Calculated properties

compound; space group; case; experiment; method; remark; result
SnZnSeTe; Cc; -; -; PBEsol; -; volume per atom 27.2 Å3/atom
Pb2SnS3; Pmmn; -; -; HSE06; doubtful: it includes the strain energy of another functional's geometry; formation enthalpy -0.48 eV atom⁻¹
GaAl4As2Sb3; I-4m2; -1.5% biaxial strain in the (001) plane; -; r2SCAN; -; theoretical E_gap 1.20 eV
Zr7Mo; P4/mmm; -; -; HSE06; -; N(E) within ~0.2 eV of EF 1.252 states/eV per atom
anatase TiO2; I41/amd; -; volume 11.36 Å³/atom (diffraction); vdW-DF-C09; -; volume per atom 11.4 Å3/atom
C2HgN2O2; Cmce; at 3 GPa; C2HgN2O2 (Cmce) at ambient pressure: optical gap 4.4 eV (optical measurement); r2SCAN+D3(BJ); -; theoretical E_gap 3.82 eV
In2Al3P4Sb; Cm; -; -; PET-MAD-S 1.6 (machine-learned potential); -; "Hill-averaged shear modulus GH 35.76 GPa; aggregate Young's modulus Y (VRH) 91.12 GPa; Poisson's ratio (Voigt–Reuss–Hill average) 0.274; empirical Vickers hardness estimate 5.400 GPa; isotropic aggregate VP 5.463 km s⁻¹; S-wave velocity of the polycrystalline material 3.048 km s⁻¹"
Cd3ZnSe2Te2; R3m; -; -; LDA; -; "elastic constant C33 90.29 GPa; elastic constant C44 13.30 GPa; Poisson's ratio (Voigt–Reuss–Hill average) 0.377; isotropic aggregate VP 3.639 km s⁻¹; S-wave velocity of the polycrystalline material 1.618 km s⁻¹; Debye temperature ΘD from the average sound velocity 178.5 K"
In3Al2As2Sb3; Cm; -1% biaxial strain in the (001) plane; -; PBEsol; -; volume per atom 29.3 Å3/atom
Ag2CdTiSSe3; Amm2; -; -; r2SCAN; -; "ρ 5.182 g/cm³; average nearest-neighbor distance 2.444 Å; a 8.286 Å; lattice parameter b 8.115 Å; c 12.29 Å; average of the 4 shortest interatomic distances from the Ti site 2.407 Å"
Al4ZrHfO10; Amm2; -; -; SevenNet-l3i5 (machine-learned potential); without LO-TO splitting; highest Γ-point phonon frequency 831 1/cm
In2BSbAs2; Imm2; -1% uniaxial strain along [100]; -; r2SCAN; -; "a 3.998 Å; lattice parameter b 4.076 Å; c 18.29 Å; ρ 5.706 g/cm³; average nearest-neighbor distance 2.454 Å; minimum first-shell distance around As 2.284 Å"
Sc4N2Te3; Pnma; +3% uniaxial strain along [100]; -; HSE06; -; "theoretical direct gap Eg,dir 1.679 eV; energy difference ΔE with respect to the unstrained lattice 5.498 meV per atom; uniaxial stress (tension positive) 2.563 GPa"
CuZrP2; P4/nmm; at 1.5 GPa; -; LDA; -; N(E) within ~0.2 eV of EF 0.325 states/eV per atom
LiFeHfZrO6; R3; -; -; PET-OMat-S (machine-learned potential); -; frequency of the lowest Γ-point optical mode (negative values denote imaginary frequencies) 134.2 1/cm
NaMgSbI6; P312; -; -; PBEsol; -; "ρ 4.540 g/cm³; average nearest-neighbor distance 2.948 Å; a 7.476 Å; c 7.032 Å; average of the 6 shortest interatomic distances from the Sb site 3.011 Å"
NbRu2Al; P4/mmm; -0.5% biaxial strain in the (100) plane; unstrained NbRu2Al (Fm-3m): volume 14.43 Å³/atom (diffraction); MACE-MPA-0 (machine-learned potential); -; volume per atom 14.9 Å3/atom
FeSeO; P21/c; +1.2% biaxial strain in the (100) plane; -; PBEsol; -; volume per atom 11.8 Å3/atom
KGaBr6; P1; on the lattice of RbGaBr6; -; HSE06@PBE; -; theoretical E_gap 3.39 eV
Ag6Si; P4/mmm; -; -; PET-OMat-S (machine-learned potential); -; frequency of the lowest Γ-point optical mode (negative values denote imaginary frequencies) 67.95 1/cm
CdI2-type VTe2; -; spins alternating (0001) planes; -; HSE06+D3(BJ); -; net magnetic moment μ 0.00 μB per atom
MnFeSe2; P-4m2; +3% uniaxial strain along [001]; -; r2SCAN+D3(BJ); -; net magnetic moment μ 1.02 μB per atom
TaNbAs2; Imm2; +2.4% biaxial strain in the (001) plane; -; PET-OMat-S (machine-learned potential); -; volume per atom 18.2 Å3/atom
NaMoF6; Fm-3m; -; -; r2SCAN+rVV10; doubtful: the average over energy may be far from the value at the Fermi level itself, and can even change the other way; N(E) within ~0.2 eV of EF 0.972 states/eV per atom
Cu7Tl; Fm-3m; -; -; r2SCAN; -; bulk modulus K 137 GPa
UPt4Cd; F-43m; -; -; PBEsol+SOC; not the ground state; "N(E) within ~0.2 eV of EF 1.312 states/eV per atom; largest on-site spin moment 1.014 Bohr magnetons; max. abs. orbital moment on a single atom 1.835 Bohr magnetons"
AuZnInSe3; Cm; -; -; SOGGA; without LO-TO splitting; highest Γ-point phonon frequency 230 1/cm
Cu2ZnZrSe4; I-42m; -; -; LDA; -; theoretical direct gap Eg,dir 0.732 eV
Sb2CrO2S3; I4/mmm; no spin; -; HSE06; -; theoretical E_gap 0.00 eV
Mg2AgF5; Cmcm; +1% biaxial strain in the (001) plane; -; r2SCAN+D4; -; "energy difference ΔE with respect to the unstrained lattice 1.028 meV per atom; average in-plane stress (tensile positive) 1.339 GPa"
TaMoRuRh5; Pmm2; -; -; r2SCAN; -; formation enthalpy -0.39 eV atom⁻¹
NbWSe4; Cm; -; -; GFN1-xTB (tight binding); -; volume per atom 17.9 Å3/atom